When Ba4Al6O12(O2) in R3m is calculated with DFT-r2SCAN, the self-trapped hole (STH) binding energy is 1.48 eV, the energy of the self-trapped hole level above the valence band maximum is 2.93 eV and the O-site self-trapped hole (STH) level above the valence band edge is 2.93 eV. We ran DFT-r2SCAN on rhombohedral Mg2AuO2Cl in R-3m, rhombohedral and found that its D_calc is 5.97 g/cm3, its energy relative to the most stable decomposition products is 110 meV/atom and its cohesive energy of the solid is 4.28 eV atom⁻¹. We ran DFT-r2SCAN on ZnAlNS in Pca21 and found that its elastic shear modulus is 66 GPa and its elastic modulus (E) is 168 GPa. We ran r²SCAN+rVV10 on a (010)-oriented orthorhombic LaI2Cl surface in Cmcm, orthorhombic and found that its valence band maximum below the vacuum level is 6.77 eV. We ran DFT-r2SCAN on a (114)-oriented tetragonal MoGaAl surface in I4_1/amd, tetragonal and found that its surface energy per unit area is 2.15 J/m^2. When Ba2TiSnO6 in Fm-3m is calculated with DFT-r2SCAN, the average volume per atom is 13.4 Å³ per atom. When cubic ZnPo in F-43m, cubic is calculated with DFT-HSE06, the theoretical direct gap Eg^dir is 0.54 eV. When orthorhombic SrV2O4 in Pmmn, orthorhombic is calculated with DFT-r2SCAN, the compression modulus is 125 GPa. We ran DFT-r2SCAN on orthorhombic CdSnN2 and found that its average volume per atom is 15.6 Å³ per atom. We ran r²SCAN+U+rVV10 on the (331) surface of CuTcO4 in Fd-3m and found that its surface energy per unit area is 0.33 J/m^2. When monoclinic P15S2 in Pc, monoclinic is calculated with r²SCAN+rVV10, the average volume per atom is 21.2 Å³ per atom. When trigonal Zn2P in P-3m1, trigonal is calculated with DFT-r2SCAN, the net magnetization is 0.00 Bohr magnetons per atom. When orthorhombic ordered Ga0.4Al0.6Sb in Imm2, orthorhombic is calculated with r²SCAN+rVV10, the D_calc is 4.77 g/cm3, the energy relative to the most stable decomposition products is 2 meV/atom and the cohesive energy of the solid is 3.35 eV atom⁻¹. We ran r²SCAN+rVV10 on trigonal Sr3MgCdSb2Te2 in P3m1, trigonal and found that its compression modulus is 40 GPa. We ran DFT-r2SCAN on rhombohedral Sr3Sc2Te2O12 in R-3, rhombohedral and found that its D_calc is 5.25 g/cm3, its energy relative to the most stable decomposition products is -16 meV/atom and its cohesive energy of the solid is 5.38 eV atom⁻¹. We ran DFT-r2SCAN on triclinic Cu2ZnSnSeS3 in P1, triclinic and found that its theoretical band gap is 0.37 eV. When a (110)-oriented monoclinic ZnBeSnGeN4 surface in Pc, monoclinic is calculated with DFT-r2SCAN (remark: may be polar), the surface energy per unit area is 1.77 J/m^2. We ran DFT-HSE06 on Na2Ca2SiTe in R-3m and found that its theoretical direct gap Eg^dir is 1.36 eV. We ran DFT-HSE06 on NaScS2 in R-3m and found that its theoretical direct gap Eg^dir is 3.69 eV, its D_calc is 2.73 g/cm3 and its energy relative to the most stable decomposition products is -160 meV/atom. When rhombohedral Co5Au2Al6 in R-3m, rhombohedral is calculated with DFT-r2SCAN, the net magnetization is 0.00 Bohr magnetons per atom. We ran r²SCAN+rVV10 on Nowotny–Juza LiZnP and found that its average volume per atom is 15.3 Å³ per atom. Experimentally, it has a volume of 16.08 Å³/atom (diffraction). We ran r²SCAN+rVV10 on monoclinic Pr3SbSe3 in C2, monoclinic and found that its energy cost of the most favourable interchange of two atoms of different species is 6.37 eV. We ran DFT-r2SCAN on TaPt3 in P21/m and found that its average volume per atom is 15.6 Å³ per atom. Experiment gives it a volume of 15.35 Å³/atom (diffraction). When monoclinic TlSc3S5 in C2/m, monoclinic is calculated with DFT-HSE06, the theoretical direct gap Eg^dir is 2.57 eV and the bandgap calculated with spin–orbit coupling (SOC) is 2.37 eV.